Calculated properties

When Al$_{2}$BaGa$_{2}$ (space group #139) is calculated with DFT-r2SCAN, the formation energy per atom is -0.44 eV/atom. We ran DFT-r2SCAN on O$_{6}$W$_{2}$Y (space group #26) and found that its formation energy per atom is -2.59 eV/atom. When CaHf$_{3}$N$_{4}$ (space group #221) is calculated with DFT-r2SCAN, the formation energy per atom is -1.78 eV/atom. When ordered InAs$_{0.6}$P$_{0.4}$ (space group #5) is calculated with r2SCAN+rVV10, the formation energy per atom is -0.35 eV/atom. When Sr2MgAs2 (space group Cmc21) is calculated with HSEsol, the formation energy per atom is -1.22 eV/atom. When Al$_{6}$LuY (space group #123) is calculated with DFT-r2SCAN, the formation energy per atom is -0.44 eV/atom. When ordered W$_{0.5}$Mo$_{0.5}$O$_{3}$ (space group #2) is calculated with r2SCAN+U, the formation energy per atom is -2.04 eV/atom. When RaSe$_{7}$Tl$_{4}$ (space group #35) (spin polarization neglected) is calculated with r2SCAN+rVV10, the formation energy per atom is -0.56 eV/atom. We ran DFT-HSE06 on B$_{4}$LaW (space group #55) and found that its formation energy per atom is -0.50 eV/atom. We ran DFT-r2SCAN on Ga$_{2}$GeMn (space group #136) and found that its formation energy per atom is -0.01 eV/atom. We ran DFT-r2SCAN on RuTa$_{4}$W (space group #65) and found that its formation energy per atom is -0.28 eV/atom. We ran r2SCAN+rVV10 on ordered ZnTe$_{0.8}$Se$_{0.2}$ (space group #156) and found that its formation energy per atom is -0.57 eV/atom. When Cs$_{3}$Pt (space group #62) is calculated with DFT-r2SCAN, the formation energy per atom is 0.00 eV/atom. We ran DFT-PBEsol on rock-salt CZr (space group #225) and found that its formation energy per atom is -0.92 eV/atom. Experimentally, it has a formation enthalpy of -207.1 kJ/mol (298 K). When B$_{6}$CuSe$_{2}$ (space group #15) is calculated with DFT-r2SCAN, the formation energy per atom is -0.21 eV/atom. When O$_{6}$SnTi$_{2}$ (space group #12) is calculated with B3LYP, the formation energy per atom is -2.74 eV/atom.